At the DFT (PBEsol) level, L10 PtCo (-0.5% uniaxial strain parallel to [001]) shows a density of states within about 0.2 eV of the Fermi level of 1.099 states/eV per atom, a mean Fermi velocity of 3.837 10⁵ m/s, a spin polarisation near the Fermi level of -62.02 %, a largest spin moment on one atom of 1.832 μB, an energy relative to the unstrained cell of 0.341 meV/atom and a uniaxial stress, positive in tension of -1.186 GPa. As measured, PtCo (P4/mmm) has an ordered moment of 1.7 μB (for Co, on a powder).
At the hybrid DFT (HSE06) level, W2PtAl3 (R-3m) (on the lattice of Ta2PtAl3) shows a density of states within about 0.2 eV of the Fermi level of 0.357 states/eV per atom.